TeOF2 (P21): theory against experiment

Volume
- measured: 15.07 Å³/atom (diffraction)
- calculated, DFT (r2SCAN): 15.35 Å³/atom
- calculated, r²SCAN+rVV10: 14.62 Å³/atom